First-principles data

crystal	symmetry	case	measured	method	remark	result
Y₈GeAs₄S₃	R3̄m	neutral As antisite on the S site, 32-site supercell	-	DFT (r2SCAN)	-	mean outward shift of the defect site's first shell of neighbours -0.002 Å; largest shift of a host atom 0.021 Å
In2Ga6AsSb7	Cm	neutral Ga vacancy (site 5 of 6), 48-atom cell	-	hybrid DFT (HSE06)	-	calculated gap between filled and empty levels 0.000 eV
Ga₂YLaO₆	R32	-	-	rSCAN	-	formation energy -2.95 eV/atom
MnInScSe₃	Cmcm	(110) surface plane, 3.7 Å thick	-	DFT-PBEsol	not the ground state	density of states within about 0.2 eV of the Fermi level 0.273 states/eV per atom; spin polarisation near the Fermi level -22.38 %; largest spin moment on one atom 3.836 μB
Hf₄C₂SbTe	P6̄m2	Mo incorporated on the Sb sublattice, 1 of 4 replaced	-	DFT (r2SCAN)	-	lattice constant a 3.435 Å; lattice constant c 13.59 Å; mean distance from the doped site to its 6 nearest neighbours 2.797 Å; change in volume per atom -0.477 %
In₅Ti₂	P4/mbm	vanadium incorporated on the Ti sublattice, 1 of 8 replaced	-	hybrid DFT (HSE06)	-	substitution energy 0.72 eV
BaAg2InSe4	I-42m	neutral In vacancy, 32-atom cell	-	DFT (r2SCAN)	-	mean outward shift of the defect site's first shell of neighbours 0.028 Å; largest shift of a host atom 0.085 Å
ZnGa2GeO6	P-3m1	Se substituting for O (next to 3 Ga), 1 in 24	-	r2SCAN+rVV10	-	calculated gap between filled and empty levels 0.000 eV
ZnAu₄Mg₃	P4/mmm	(110) surface plane, 9.2 Å thick	-	rev-vdW-DF2	-	density of states within about 0.2 eV of the Fermi level 0.312 states/eV per atom
Ta	P6₃/mmc	Ti at a substitutional site (16-fold site), 1 of 36 replaced	-	DFT-PBEsol	-	density of states within about 0.4 eV of the Fermi level 0.807 states/eV per atom
TiIrGe	P63/mmc	Ta substituting for Ti, 1 in 12	-	DFT (r2SCAN)	-	substitution energy 0.93 eV
UO₂Br	Cmcm	sheet, 2-layer slab	-	rev-vdW-DF2+U	-	electron affinity 5.71 eV
ScGdO₃	Pnma	-	a = 5.745, b = 7.929, c = 5.481 Å (diffraction, on the paper's own axes)	DFT-PBEsol	-	lattice constant a 5.716 Å; lattice constant b 7.900 Å; lattice constant c 5.446 Å
Cu₄Ni₄Pd	I4/mmm	(001) surface plane, 3.5 Å thick	-	optPBE-vdW	-	work function 5.07 eV
Ge₃Bi₂Te₆	Cm	I incorporated on the Te sublattice (site 4 of 6), 1 of 18 replaced	-	DFT (r2SCAN)	-	density of states within about 0.4 eV of the Fermi level 0.319 states/eV per atom
Ti₂ScYO₇	C2	-	-	DFT (r2SCAN)	-	lattice constant a 6.554 Å; lattice constant b 9.130 Å; lattice constant c 5.197 Å; β of the conventional cell 100.3 °
Sc₂SiTe	R3̄m	(101̄0) surface plane, 6.8 Å thick	-	r2SCAN+SOC	-	density of states within about 0.2 eV of the Fermi level 0.768 states/eV per atom
Zn₃La₃Mg₆AsP₈	P6̄2m	middle pair	-	DFT (r2SCAN)	-	interaction energy of the pair (negative for attraction) -0.002 eV
Sc2InAl3N6	Pmm2	Zn substituting for Al (site 3 of 3), 1 in 12	-	DFT (r2SCAN)	-	calculated widest gap near the Fermi level 1.249 eV; calculated gap between filled and empty levels 0.105 eV
BeGePAs	Cc	Si incorporated on the P sublattice, 1 of 8 replaced	-	MS0	doubtful: it includes the strain energy of another functional's geometry	substitution energy 1.94 eV
MgAg2Cu	I-4m2	-	-	DFT (r2SCAN)	-	lattice constant a 3.959 Å; lattice constant c 8.148 Å
Ti6W3Co2Ni	Cmmm	-	-	PET-OMat-S (machine-learned potential)	-	shear modulus (Hill average) 56.55 GPa; Young's modulus (Hill average) 152.8 GPa; highest zone-centre vibration of the computed cell 299.2 cm⁻¹; energy of mixing from Ti2WCo and Ti2WNi in the P4/mmm structure 2.911 meV/atom; Poisson's ratio (Hill average) 0.351; longitudinal speed of sound in a polycrystal 5.082 km/s
Ag₅Au₄	I4/mmm	-	-	DFT-PBEsol	-	formation energy -0.05 eV/atom
RbCl	R3m	Sr incorporated on the Rb sublattice (site 1 of 2), 1 of 14 replaced	-	DFT-PBEsol	doubtful: the moment doesn't fit the electron count, so bands are partly filled on this k-mesh	net spin moment of the cell 0.749 μB; largest spin moment on one atom 0.014 μB
Co₅Ta	Cmmm	Hf incorporated on the Ta sublattice, 1 of 6 replaced	-	DFT (r2SCAN)	-	lattice constant a 3.568 Å; lattice constant b 11.02 Å; lattice constant c 3.584 Å; mean distance from the doped site to its 12 nearest neighbours 2.628 Å; change in volume per atom 0.764 %
Pb₈Au₃AgCa₄	I4̄2m	-	-	PET-OMat-S (machine-learned potential)	doubtful: it relaxed to a cell whose proportions differ from the given one's by over 8%	formation energy -0.38 eV/atom
L12 Al₃Yb	-	-	-	r2SCAN+D3(BJ)+SOC	-	density of states within about 0.2 eV of the Fermi level 1.931 states/eV per atom; mean Fermi velocity 1.208 10⁵ m/s
TlCaBr₃	P2₁/m	sheet, 1-layer slab	-	HISS+SOC	-	ionization potential 7.32 eV
PtK₂Sb₂	Cmcm	-	-	DFT (LDA)	-	calculated smallest direct gap 0.220 eV
SnInPd₃	C2/m	(100) surface plane, 9.7 Å thick	-	DFT-PBEsol	doubtful	density of states within about 0.2 eV of the Fermi level 0.436 states/eV per atom
ZnLiFrPo₂	I4̄m2	(100) surface plane, 6.8 Å thick	-	hybrid DFT (HSE06)	-	ionization potential 4.28 eV
CuIr₂Nb	-	(100) film, film thickness ca. 8 Å, Miller indices {110} in the underlying tetragonal lattice, Zn substitution at the outermost Cu positions	-	rev-vdW-DF2	-	work function 4.94 eV